PBEsol+D3(BJ) run on CuAg2Sb (space group P3m1, #156), pressure: 2.5 GPa finished: density of states N(E) averaged over approximately E_F ± 0.2 eV = 0.356 states/eV per atom
GLLB-SC run on GaPO4 (space group I-4) finished: calculated energy band gap = 8.47 eV [experiment: GaPO4 (P3121): band gap = 7.1 eV]
DFT (PBEsol) run on InN (space group F-43m), +1.5% uniaxial strain along [110] (remark: without LO-TO splitting) finished: highest Γ-point phonon frequency = 452 cm^-1 [experiment: InN (F-43m): highest zone-centre phonon = 457 cm⁻¹ (film, Raman scattering)]
DFT (PBE) run on Ta4Co7P6 (space group Im-3m) finished: total magnetic moment per atom = 0.22 μ_B/atom
r2SCAN meta-GGA run on TiTlCsH6 (space group P3m1, #156) finished: m_h* (harmonic average over directions) = 2.373 m_e
MACE-MPA-0 (machine-learned potential) run on Hf2PbBaO6 (space group P4/mmm, #123) (remark: without LO-TO splitting) finished: highest Γ-point phonon frequency = 737 cm^-1
DFT (PBE) run on CdPbTe2 (space group R-3m, #166) finished: density of states N(E) averaged over approximately E_F ± 0.2 eV = 0.118 states/eV per atom
GFN1-xTB (tight binding) run on WSSe (space group Cm, #8) finished: volume per atom = 17.9 Å³/atom
DFT (PBEsol) run on ordered Sn0.2Si0.3Ge0.5 (space group Cm, #8) finished: calculated energy band gap = 0.00 eV
DFT (PBE) run on MgCd2SeTe2 (space group P3m1, #156), +2% (0001) biaxial strain, out-of-plane dimension fixed finished: energy relative to the unstrained structure = 6.304 meV per atom, half-trace of the in-plane stress tensor (compression negative) = 1.587 GPa
PBEsol+D3(BJ) run on Al2NP (space group P3m1, #156), biaxially strained by +1% in the (0001) plane finished: calculated energy band gap = 0.00 eV
MACE-MPA-0 (machine-learned potential) run on CuCeCaO4 (space group Aem2, #39), biaxially strained by +1% in the (001) plane finished: volume per atom = 13.1 Å³/atom
GLLB-SC run on 2H-tungsten(IV) selenide, biaxially strained by +1% in the (0001) plane finished: calculated energy band gap = 1.34 eV [experiment: unstrained WSe2 (P63/mmc): band gap = 1.2 eV (indirect)]
MACE-MPA-0 (machine-learned potential) run on Hf2NbN3 (space group I4/mmm), +1.2% uniaxial strain along [001] finished: volume per atom = 11.6 Å³/atom
rSCAN run on NiCoRu2 (space group P4/mmm, #123) finished: density of states N(E) averaged over approximately E_F ± 0.2 eV = 0.914 states/eV per atom, near-E_F spin polarization = 7.01 %, max. atomic spin moment m_s = 2.040 Bohr magnetons
DFT-LDA run on ordered InSe0.5S0.5 (space group P-6m2, #187) finished: calculated min. direct gap = 0.331 eV
r2SCAN meta-GGA run on AlTi5SiC3 (space group R3m, #160) finished: calculated energy band gap = 0.00 eV
rev-vdW-DF2 run on ordered W0.5Mo0.5Se2 (space group P-6m2, #187) finished: minimum optical phonon frequency ω_min at the Γ point (imaginary modes negative) = 24.02 cm^-1
r2SCAN meta-GGA run on ordered Ga0.25Al0.75N (space group Pm, #6), applied [100]–[010] shear of +1.2% finished: CBM effective mass = 0.29 m_e
DFT (PBEsol) run on IrMoWO9 (space group P4mm, #99) finished: enthalpy of formation = -1.55 eV per atom
SevenNet-0 (machine-learned potential) run on ZnTh2 (space group I4/mcm, #140) (remark: without LO-TO splitting) finished: highest Γ-point phonon frequency = 176 cm^-1
DFT (PBE) run on CuAgTi2 (space group P4mm, #99), +1.5% (001) biaxial strain, out-of-plane dimension fixed finished: density of states at the Fermi energy = 0.638 states/eV per atom, average electron speed at the Fermi level = 3.579 10⁵ m/s, energy relative to the unstrained structure = 5.749 meV per atom, half-trace of the in-plane stress tensor (compression negative) = 3.680 GPa
rSCAN run on wolfram (W) (space group Im-3m, #229) finished: density of states N(E) averaged over approximately E_F ± 0.2 eV = 0.437 states/eV per atom, average electron speed at the Fermi level = 8.509 10⁵ m/s
DFT (PBE) run on Y3BePS4 (space group P-43m, #215) finished: minimum optical phonon frequency ω_min at the Γ point (imaginary modes negative) = 85.27 cm^-1, average high-frequency dielectric constant = 7.737
DFT (PBE) run on AlFeMnSb (space group P21, #4), [001] axis strained by +3%, remaining dimensions unchanged finished: calculated energy band gap = 0.00 eV
MACE-MPA-0 (machine-learned potential) run on Sn2PbSrO6 (space group P4/mmm, #123) finished: Hill shear modulus = 81.78 GPa, Young's modulus (Voigt–Reuss–Hill average) = 205.5 GPa, C11 = 260.8 GPa, C12 = 80.30 GPa, C13 = 80.12 GPa, C33 = 262.9 GPa
HSE03 run on CdZn3O4 (space group P3m1) finished: calculated energy band gap = 1.45 eV [experiment: CdZn3O4 (alloy, P63mc): band gap = 2.46 eV (film, near-band-edge luminescence)]
DFT-LDA run on InAlN2 (space group P-6m2) finished: m_h* (harmonic average over directions) = 0.574 m_e
PET-OMAD-S (machine-learned potential) run on ordered NbAs0.25P0.75 (space group C2, #5) finished: volume per atom = 16.0 Å³/atom
DFT-LDA run on ZrN (space group P63/mmc), -0.75% uniaxial strain along [11-20] finished: a-axis lattice constant = 3.146 Å, cell parameter along the c axis = 5.421 Å, volumetric mass density = 7.556 g cm⁻³, ⟨d_NN⟩ = 2.259 Å, minimum distance from Zr to its nearest neighbors = 2.259 Å, longest center-to-vertex distance in the Zr coordination polyhedron = 2.270 Å [experiment: unstrained ZrN (Fm-3m): density = 7.32 g/cm³ (theoretical density)]
MACE-MPA-0 (machine-learned potential) run on PbAu2BaO4 (space group C2/m, #12), biaxially strained by -1.5% in the (001) plane finished: energy relative to the unstrained structure = 1.786 meV per atom, half-trace of the in-plane stress tensor (compression negative) = -0.970 GPa
r2SCAN meta-GGA run on GeSiO4 (space group Cmmm), +3% uniaxial strain along [100] finished: longest center-to-vertex distance in the Si coordination polyhedron = 1.858 Å, average strain perpendicular to the loading direction = -0.343 %